| formula | space group | theory | result | experiment |
|---|---|---|---|---|
| face-centered cubic elemental rhodium | - | r²SCAN0 | Debye temperature θD 533 K | Debye temperature 512 K (compiled low-temperature limit) |
| monoclinic hexavanadium tridecaoxide (V6O13) | C2/m, no. 12 | rVV10 | E_form -2.53 eV atom⁻¹ | formation enthalpy -1062 kcal/mol (298 K) |